Simulation summary

r²SCAN gives PbMg2O4 [Imma] a computed band gap Eg of 1.71 eV.
r²SCANh predicts that K₃NaLuTaO₆ [C2, #5] has a formation energy per atom of -2.65 eV/atom.
HSE gives Li₂CuAgH₄ [I4̄2m, #121] a net magnetization of 0.00 μ_B/atom.
r²SCAN+rVV10 predicts that mercuric iodate [P2₁/c, #14] has a crystal density of 6.69 g/cm^3, an E_hull (compound itself excluded from the hull) of 16 meV/atom and a cohesive energy (E_coh) of 2.69 eV/atom.
r²SCAN predicts that AgCu₂VSe₄ [P4̄2m, #111] has a cell volume per atom of 24.0 A^3/atom.
linear response in r²SCAN gives Be₈BC₃ [Pm3̄m, #221] (spin-orbit: if heavy) an electron-phonon coupling constant of 0.41.
r²SCAN+U gives Ba₇Ca₂Mn₅O₂₀ [C2, #5] a computed smallest direct band-gap energy Eg,dir of 1.62 eV and a computed band-gap energy (incl. SOC) of 1.48 eV.
r²SCAN predicts that Rb2GaAlSn4 [P21] has a LTC in the direction of easiest heat flow at 300 K from the phonon Boltzmann equation at the r2SCAN level of 1.01 W/mK.
r²SCAN predicts that Ni3H2Se [P4/nmm] has a formation energy per atom of -0.11 eV/atom.
the bands' velocities (r²SCAN, with PBEsol's spin-orbit correction) predicts that Sc₂TaB₆ [P6/mmm, #191] (spin-orbit: if heavy) has an ωp (r2SCAN + SOC correction, if any) of 5.04 eV.
r²SCAN gives Mn₂NSe [I4̄2d, #122] a formation energy per atom of -0.59 eV/atom.
GGA-PBEsol gives the (301̄) Y₄ZrRh₂N surface [C2/c, #15] a surface energy γ of 1.39 J m-2.
r²SCAN predicts that CaOsB2 [Pnma] has a formation energy per atom of -0.31 eV/atom.
r²SCAN+rVV10, for the best-conducting or the mean polarisation gives Na₂TaN₂ [R3̄m, #166] an energy ħω_pl of the lowest plasma resonance (highest-conductivity or mean polarisation) of 1.61 eV.
r²SCAN gives scheelite-type lead molybdate a G of 26 GPa and a Young modulus of 70 GPa. In experiments on it, the shear modulus is 25.05 GPa (298 K, Hill average from single-crystal elastic constants, ultrasonic pulse) and the Young's modulus is 66 GPa.
r²SCAN+D4 predicts that Mo4P3Te2 [P63/mmc] has a formation energy per atom of -0.56 eV/atom.
HSE06+D3 predicts that trifluorosulfonium tetrafluoroborate [P4̄, #81] has a cell volume per atom of 15.7 A^3/atom. In experiments on (SF3)(BF4) (Pnma), the volume is 13.77 Å³/atom (diffraction).
HSE predicts that InGa5N6 [P31m] has a computed smallest direct band-gap energy Eg,dir of 2.62 eV, a crystal density of 6.32 g/cm^3 and an E_hull (compound itself excluded from the hull) of 30 meV/atom.
r²SCAN+rVV10 predicts that the (111) surface of LuS2 [P4/nmm] has a surface energy γ of 0.71 J m-2.
r²SCAN gives the (114) surface of Mg2SnGeSb4 [I-4] (remark: may be polar) a surface energy γ of 0.59 J m-2.
r²SCAN+rVV10 gives Ge4Se3S [R3m] (temperature: 300) a lattice thermal conductivity along the c axis at 300 K (BTE, r2SCAN) of 0.58 W/mK.
r²SCAN gives YGaSi [P6̄m2, #187] a bulk elastic modulus of 92 GPa.
phonons alone in r²SCAN, at 300 K predicts that Zr₉O₂N₄ [P3̄c1, #165] has a mean free path of conduction electrons at 300 K with the r2SCAN meta-GGA of 3.9 nm.
HSE gives CdGaAsS [R3m] a computed smallest direct band-gap energy Eg,dir of 1.35 eV, a crystal density of 4.99 g/cm^3 and an E_hull (compound itself excluded from the hull) of 13 meV/atom.
r²SCAN+rVV10 gives the (11̄0) TlNbI₃BrCl₂ surface [P1, #1] a surface energy γ of 0.17 J m-2.
HSE predicts that potassium cuprate(III) [Pmmm, #47] (temperature: 300) has a κph at 300 K along the most thermally conductive direction, from the BTE at the HSE06 level of 27.82 W/mK, a κL,avg (300 K, isotopically pure, BTE, HSE06) of 11.10 W/mK, a 4-phonon scattering normalised by total scattering for heat-transporting modes at 300 K (phonon Boltzmann equation, HSE06 hybrid DFT) of 20.0 %, a phonon mean free path at 50% cumulative lattice thermal conductivity at 300 K (BTE, HSE06) of 10.0 nm, a lattice thermal conductivity κa at 300 K (Boltzmann transport, HSE06 hybrid functional) of 27.82 W/mK and a κ_lat along the b axis at 300 K from the phonon Boltzmann equation in HSE06 of 2.44 W/mK.
GGA-PBEsol gives the (001) Rb₃Zn₄As₄Br surface [P4/mmm, #123] a WF of 1.91 eV.
r²SCAN predicts that NaNiAl4As2 [R-3m] has a formation energy per atom of -0.60 eV/atom.
r²SCAN gives MgAg₂Sn [Fm3̄m, #225] a crystal density of 7.65 g/cm^3, an E_hull (compound itself excluded from the hull) of 93 meV/atom, a cohesive energy (E_coh) of 2.71 eV/atom and a total DOS at the Fermi energy of 0.31 per eV per atom.
r²SCAN+rVV10 gives Ag₃AlTe₃ [C222₁, #20] a crystal density of 6.26 g/cm^3, an E_hull (compound itself excluded from the hull) of 57 meV/atom and a cohesive energy (E_coh) of 3.15 eV/atom.
r²SCAN predicts that Mg2Cd2InAsSe4 [R3m] has a crystal density of 4.65 g/cm^3, an E_hull (compound itself excluded from the hull) of 14 meV/atom and a cohesive energy (E_coh) of 3.05 eV/atom.
r²SCAN gives Ra2BaNb2O8 [C2/c] a bulk elastic modulus of 69 GPa.